First-principles data

We ran r2SCAN+rVV10 on triclinic HgAlI$_4$ (P$\bar{1}$) and found that its ΔE$_f$ is -0.61 eV atom⁻¹. When triclinic Fe$_4$Ti$_2$O$_9$ (P1) is calculated with r2SCAN+U, the maximum on-site magnetic moment is 3.89 Bohr magnetons, the J$_s$ is 0.00 T and the ferromagnetic stabilization energy relative to the lowest competing magnetic order is -125 meV per magnetic atom. We ran r2SCAN+rVV10 on the σ-Nb$_2$Ir (201) surface and found that its vacuum work function is 4.04 eV. When antimony at the lead position (Sb$_{Pb}$) in orthorhombic Pb$_2$MgO$_5$ (Cmcm) is calculated with the study of a defect (r2SCAN, against HSE06's band edges), the defect formation enthalpy at mid-gap E$_F$ under the growth conditions most favourable to the defect is -0.75 eV and the ΔH$_f$ of the defect at E$_F$ = E$_{VBM}$ + E$_g$/2 on its energetically preferred site, in its most favorable growth limit is -0.75 eV. When monoclinic Ba$_7$GaTa$_{16}$O$_{48}$ (Cm) is calculated with B3LYP (remark: the magnetic order is undecided), the maximum on-site magnetic moment is 0.21 Bohr magnetons and the J$_s$ is 0.01 T. We ran r2SCAN+rVV10 on cubic HfZrOs$_2$ (Fm$\bar{3}$m) and found that its net spin moment is 0.00 μ_B/atom. When the (001) surface of Cu7Ge (Pmmn) is calculated with DFT-r2SCAN, the surface energy is 0.92 J/m². We ran DFT-r2SCAN on the tetragonal AgAlSnS$_4$ (112) surface (I$\bar{4}$) and found that its surface energy is 0.56 J/m². When a neutral aluminum vacancy defect (Vac$_{Al}$) in monoclinic Na$_7$Al$_2$Sb$_5$ (P2$_1$/m) (aluminum-rich environment) is calculated with r2SCAN+rVV10, the formation enthalpy is 1.83 eV. When trigonal Na$_2$GeTeO$_6$ (P$\bar{3}$1c) is calculated with DFT-r2SCAN, the B$_0$ is 94 GPa. We ran HSE06 with spin-orbit coupling on cubic Ni$_3$Bi$_2$S$_2$ (I2$_1$3) and found that its calculated bandgap is 0.00 eV. Experimentally, Ni3Bi2S2 (C2/m) has a band gap of 0 eV (a metal, no gap). When cubic Co$_{25}$Ru$_4$ (I$\bar{4}$3m) is calculated with DFT-r2SCAN, the maximum on-site magnetic moment is 2.05 Bohr magnetons, the J$_s$ is 1.85 T, the abs((N_↑ − N_↓)/(N_↑ + N_↓)) at E$_F$ is 63 % and the ferromagnetic stabilization energy relative to the lowest competing magnetic order is 31 meV per magnetic atom. When triclinic In(IO$_3$)$_2$(OH)·H$_2$O (P$\bar{1}$) is calculated with r2SCAN+rVV10, the atomic volume is 12.5 A^3/atom. Experiment gives it a volume of 13.04 Å³/atom (293 K, diffraction). When monoclinic CrGe$_8$As$_7$Te$_{20}$ (Cm) is calculated with DFT-HSE06, the calculated bandgap is 0.52 eV. We ran r2SCAN+rVV10 on triclinic Ag$_2$HgSnSe$_3$S (P1) and found that its ΔE$_f$ is -0.28 eV atom⁻¹. When orthorhombic TiPdCu$_2$ (Pmmn) is calculated with r2SCAN+rVV10, the modulus of elasticity in shear is 57 GPa and the tensile modulus is 154 GPa.